According to PET-OMat-S (machine-learned potential), Si2CGe (R3m) (biaxially strained by +0.8% in the (0001) plane) has a mean atomic volume of 15.5 A^3/atom.
According to r²SCAN+rVV10, SiC (P3m1) has a near-Fermi-level density of states (DOS, window half-width ≈ 0.2 eV) of 0.233 states/eV per atom.
According to PET-MAD-S 1.6 (machine-learned potential), a sheet of ZnCl2 (-2% biaxial strain in its plane) has an elastic strain energy of 6.062 meV/atom and an average in-plane stress σ2D (+ tensile, − compressive) of -1.388 N/m.
According to GFN1-xTB (tight binding), GeSi3 (P3m1) has a mean atomic volume of 22.6 A^3/atom.
At the AM05 level, ZrTaTi2Ge2Si6 (C2) (remark: doubtful: it includes the strain energy of another functional's geometry) shows a heat of formation of -0.61 eV/atom.
According to PBE+D3(BJ), In3GaTeSe3 (P3m1) (-1.2% biaxial strain in the (0001) plane) has an average electron effective mass of 0.08 mₑ.
According to PBEsol, Al2AsSb (R3m) has a mean atomic volume of 26.0 A^3/atom.
At the PBEsol level, YLuAl2O6 (P-3m1) (at 5 gigapascals) shows a unit cell dimension a of 3.367 Å, a lattice parameter c of 11.29 Å, a volumetric mass density of 6.197 g/cm³, a ⟨dNN⟩ of 1.910 Å, a minimum first-shell distance around O of 1.801 Å and a maximum distance from O to its first-shell neighbors of 1.944 Å.
At the r²SCAN+D3(BJ) level, Sb2Te3 (R-3m) (ε_biax = +2% in the (0001) plane, all other strains zero) shows a calculated bandgap of 0.29 eV. When unstrained Sb2Te3 (R-3m) is measured, the band gap is 0.3 eV (300 K).
According to MACE-MPA-0 (machine-learned potential), Na2Bi2O3Se (Imm2) (remark: without LO-TO splitting) has a highest Γ-point phonon frequency of 407 cm^-1.
According to MACE-MPA-0 (machine-learned potential), zinc-blende AlP (F-43m) has a mean atomic volume of 20.7 A^3/atom.
According to PET-MAD-S 1.6+D3(BJ) (machine-learned potential), Na3LiS4 (P-3m1) (remark: doubtful: the cell is unstable against strain in DFT) has a bulk elastic modulus of 32 GPa.
At the r2SCAN level, Ga5AlN6 (P3m1) (remark: doubtful: it includes the strain energy of another functional's geometry) shows a heat of formation of -0.81 eV/atom.
At the MACE-MPA-0 (machine-learned potential) level, MnZn2S3 (I-4m2) shows a Debye temperature (elastic) of 295.1 K.
At the PBEsol level, CdZn4S4Se (R3m) (biaxially strained by -0.75% in the (0001) plane) shows a mean atomic volume of 20.7 A^3/atom.
At the PET-OMAD-S+D3(BJ) (machine-learned potential) level, Zn7S4Se3 (R3m) shows a bulk elastic modulus of 75 GPa.
According to HSE06, AlN (F-43m) has a calculated Eg (direct) of 5.353 eV. In experiments on AlN (F-43m), the smallest direct gap is 5.93 eV (film, spectroscopic ellipsometry).
According to PBE, W2MoN3 (P3m1) (+1% biaxial strain in the (0001) plane) has a unit cell dimension a of 2.960 Å, a lattice parameter c of 19.04 Å, a volumetric mass density of 11.62 g/cm³, a ⟨dNN⟩ of 1.993 Å, a minimum first-shell distance around Mo of 1.979 Å and a maximum distance from Mo to its first-shell neighbors of 2.063 Å.
According to r2SCAN, barium monoferrite (BaFe2S4) (biaxially strained by +1.6% in the (001) plane) has a magnetization M of 0.00 μB per atom.
According to r2SCAN, NbVO5 (Cm) has a mh* (harmonic average over directions) of 2.154 mₑ.
According to MACE-MPA-0+D3(BJ) (machine-learned potential), Ga5BN6 (R3) has a heat of formation of -0.62 eV/atom.
According to PBE, Hf2Zr3O10 (C2/m) has an average electron effective mass of 0.91 mₑ.
At the PBEsol level, RbPbI2Br (P4/mmm) (remark: doubtful) shows an energy relative to the Pmmm phase of -4.95 meV/atom.
At the r2SCAN level, SiGe (P63/mmc) shows a mean atomic volume of 17.9 A^3/atom.
According to MACE-MPA-0 (machine-learned potential), Ag2AuSn (Pm) has a G_VRH of 15.22 GPa, an E_VRH of 42.64 GPa, a Poisson's ratio (Voigt–Reuss–Hill average) of 0.401, a longitudinal sound speed in the polycrystalline material of 2.856 km/s, a transverse sound velocity vt of the polycrystalline aggregate of 1.161 km/s and a Debye temperature (elastic) of 145.3 K.
According to MACE-MPA-0 (machine-learned potential), ScCo6AsP3 (P-6m2) has a mean atomic volume of 11.9 A^3/atom.
At the PBE level, PbRuPAs (P3m1) shows a heat of formation of 0.08 eV/atom.
According to PBE+D3(BJ), Al4AsP3 (P-43m) (remark: without LO-TO splitting) has a highest Γ-point phonon frequency of 433 cm^-1.
According to PBE, Cd2ZnTe3 (Cmc21) (biaxially strained by -1% in the (010) plane) has a calculated bandgap of 0.78 eV.
According to PBE, MgCdZnSe3 (P3m1) (remark: without LO-TO splitting) has a highest Γ-point phonon frequency of 289 cm^-1.
According to LDA, Sn3MgO4 (P4mm) has a calculated bandgap of 1.26 eV.
According to HSE06, In2SeS (P-6m2) has a calculated bandgap of 1.04 eV.